Simulation summary

When NiIrSi₂ (#31) is calculated with GGA-PBEsol, the volume per atom is 13.1 A^3/atom. In the lab, Pd (Fm-3m) shows a volume of 14.75 Å³/atom (diffraction). When Pd is calculated with r²SCAN, the volume per atom is 15.0 A^3/atom. We ran GGA-PBEsol on D03 Mn₃Ga (remark: not the ground state) and found that its volume per atom is 11.4 A^3/atom. We ran GGA-PBEsol on Hf2CoPt3Si4 (Cm) and found that its volume per atom is 15.0 A^3/atom.